In2TeS2 (Cc) by HSE06 => computed band-gap energy 1.9 eV
CrTe7S7O29(SO3) (P1) by HSE06 => computed band-gap energy 1.9 eV
SiSeS (P2_1/c) by DD-r2SCANH with spin-orbit coupling => computed band-gap energy 4.2 eV
zircon-type ErVO4 by DD-r2SCANH (remark: 4f levels left out) => computed band-gap energy 5.5 eV
BiPd2Te2 (P6_3/mmc) by HSE06 => computed band-gap energy 0.0 eV
Th (Fm-3m), no spin by r2SCAN+rVV10 => computed band-gap energy 0.0 eV; vs experiment: Th (Fm-3m): band gap = 0 eV (a metal, no gap)
X2 phase Y2SiO5 by HSE06 => computed band-gap energy 6.5 eV; vs experiment: optical gap = 6.69 eV (8 K)
Y2(SO4)3 (R-3c) by HSE06 => computed band-gap energy 7.8 eV
Ga16MoSi15O48 (P312) by HSE06 => computed band-gap energy 2.1 eV
skutterudite IrAs3 by HSE06 => computed band-gap energy 0.8 eV
MgZn2S3 (Cmc2_1) by HSE06 => computed band-gap energy 3.9 eV
La2Te4O11 (C2/c) by HSE06 => computed band-gap energy 4.7 eV
BaNb2O4 (Pbcm) by HSE06 => computed band-gap energy 1.4 eV
MgCdSn2P4 (I-4) by DD-RSH-CAM with spin-orbit coupling => computed band-gap energy 1.8 eV
beta-BBO (BaB2O4) by HSE06 => computed band-gap energy 6.6 eV; vs experiment: band gap = 6.2 eV (direct)
HfGeTe4 (Cmc2_1) by vdW-DF3-opt2 => computed band-gap energy 0.2 eV; vs experiment: optical gap = 0.6 eV (assuming an indirect gap, at room temperature, from a Tauc plot of absorption)